Computed values

Crystal & Symmetry & Case & measured & Method & Remark & Result \\
\hline
body-centered tetragonal zinc oxide & - & P = 1.5 GPa & ZnO (hexagonal, P63mc) at ambient pressure: band gap 3.3 eV & HSE06@PBE & - & calculated smallest direct gap 2.615 eV \\
ZnPtSi$_2$ & P$\bar{3}$m1, no. 164 & - & - & SevenNet-0 (machine-learned potential) & without LO-TO splitting & highest zone-center phonon 269 cm⁻¹ \\
Bi$_3$SbSe$_3$Te$_3$ & Pm, no. 6 & - & - & PBE+rVV10L & - & hole mass (harmonic mean over directions) 0.102 m_e \\
PbRu$_4$Si$_3$ & R3, no. 146 & - & - & PET-OMAD-S (machine-learned potential) & without LO-TO splitting & highest zone-center phonon 402 cm⁻¹ \\
Al2NP & R3m & +2% uniaxial strain along [1-100] & - & PET-MAD-S 1.6 (machine-learned potential) & - & volume 15.1 Å³ per atom \\
Pd$_3$Ru & P$\bar{6}$m2, no. 187 & P = 2 GPa & - & PET-OMat-S (machine-learned potential) & - & volume 14.7 Å³ per atom \\
SrTiO3 & Amm2 & -1.5% uniaxial strain along [001] & unstrained SrTiO3 (Pm-3m): volume 11.91 Å³/atom (diffraction) & GGA-PBE & - & volume 12.2 Å³ per atom \\
rutile SnO2 & P42/mnm & -0.75% uniaxial strain along [001] & unstrained SnO2 (rutile, P42/mnm): highest zone-centre phonon 776 cm⁻¹ (single crystal, B2g, Raman) & rigid-ion Morse (force field) & without LO-TO splitting & highest zone-center phonon 859 cm⁻¹ \\
La3Ag3Si2Ge & P-6 & +1% biaxial strain in the (0001) plane, other dimensions held & - & PET-OMAD-S (machine-learned potential) & - & energy relative to the unstrained cell 2.076 meV/atom; mean in-plane stress, positive in tension 1.499 GPa \\
Al$_3$GaO$_6$ & R$\bar{3}$, no. 148 & (0001) biaxial strain, ε = +2% & - & MACE-MPA-0+D3(BJ) (machine-learned potential) & - & energy relative to the unstrained cell 12.30 meV/atom; mean in-plane stress, positive in tension 10.23 GPa \\
PbMgSe$_2$ & R$\bar{3}$m, no. 166 & - & - & GGA-PBEsol & - & lattice constant a 4.074 Å; lattice constant c 20.32 Å; density 6.643 g/cm³; mean distance to the nearest neighbour 2.837 Å \\
B4PAsSb2 & Cm & - & - & GGA-PBEsol & - & electron effective mass 0.30 electron masses \\
Pb2BiTaO6 & Amm2 & +2.25% shear strain between [001] and [100] & - & HSE & - & calculated band gap 2.57 eV \\
GaW$_3$N & Pm$\bar{3}$m, no. 221 & - & - & r²SCAN & doubtful: it includes the strain energy of another functional's geometry & formation energy 0.15 eV per atom \\
LaBi2FeO6 & R3 & at 20 GPa & - & DFT-LDA & - & calculated band gap 0.95 eV \\
TaW$_2$Nb & P2/m, no. 10 & (001) biaxial strain, ε = -0.8% & - & PET-OMat-S (machine-learned potential) & - & energy relative to the unstrained cell 1.780 meV/atom; mean in-plane stress, positive in tension -2.139 GPa \\
GaB$_2$Sb$_3$ & P3m1, no. 156 & - & - & PET-OMat-S (machine-learned potential) & - & volume 21.8 Å³ per atom \\
Zr$_3$PbBa$_2$O$_9$ & P4/mmm, no. 123 & P = 5 GPa & - & GGA-PBE & - & volume 14.5 Å³ per atom \\
Li$_2$H$_2$PCl & Pm, no. 6 & - & - & GGA-PBEsol & doubtful & density of states within about 0.2 eV of the Fermi level 0.052 states/eV per atom \\
Zn$_2$MgTe$_3$ & Imm2, no. 44 & - & - & r²SCAN & - & longest distance from Mg to its first shell of neighbours 2.798 Å \\
BiSbS$_3$ & C2, no. 5 & (001) biaxial strain, ε = +1% & - & GGA-PBEsol & - & volume 24.8 Å³ per atom \\
YLuO$_3$ & P3m1, no. 156 & +1% [11$\bar{2}$0] uniaxial strain, lateral dimensions fixed & - & GGA-PBEsol & doubtful & longest distance from Lu to its first shell of neighbours 2.214 Å \\
TaK$_2$SbO$_6$ & Fm$\bar{3}$m, no. 225 & - & - & MACE-MPA-0 (machine-learned potential) & - & volume 13.0 Å³ per atom \\
wurtzite magnesium selenide & - & [0001]–[11$\bar{2}$0] shear strain: +3.6% & unstrained MgSe (zinc blende, F-43m): band gap 4.05 eV (300 K) & GW (G0W0@PBE) & - & calculated band gap 4.09 eV \\
Ni$_2$Pt$_2$GeSi$_3$ & Pm, no. 6 & (100) biaxial strain, ε = +2% & - & MACE-MPA-0 (machine-learned potential) & - & volume 14.4 Å³ per atom \\
BaTi2HfO6 & R3 & - & - & PET-OMat-S (machine-learned potential) & - & elastic constant C44 39.85 GPa; Poisson's ratio (Hill average) 0.332; longitudinal speed of sound in a polycrystal 5.665 km/s; transverse speed of sound in a polycrystal 2.842 km/s; elastic Debye temperature 405.5 K \\
V$_4$CN$_3$ & P3m1, no. 156 & P = 4.5 GPa & - & optB88-vdW & - & volume 10.8 Å³ per atom \\
Co$_4$AlTa & F$\bar{4}$3m, no. 216 & - & - & MACE-MPA-0 (machine-learned potential) & - & volume 12.1 Å³ per atom \\
Ge2Si3C3Sn2 & P3m1 & - & - & vdW-DF-C09 & - & formation energy 0.27 eV per atom \\
NiTa2O6 & P-1 & -2% biaxial strain in the (001) plane & - & GGA-PBEsol & - & calculated band gap 0.91 eV \\
Ni$_3$SrBaF$_{10}$ & C2/m, no. 12 & - & - & r²SCAN & - & calculated gap between filled and empty bands at the mesh's k-points, which can be wider than the band gap (0 if under 0.1 eV) 3.20 eV \\
Al$_2$SeS & P$\bar{6}$m2, no. 187 & - & - & HSE06@PBE & - & calculated smallest direct gap 3.112 eV \\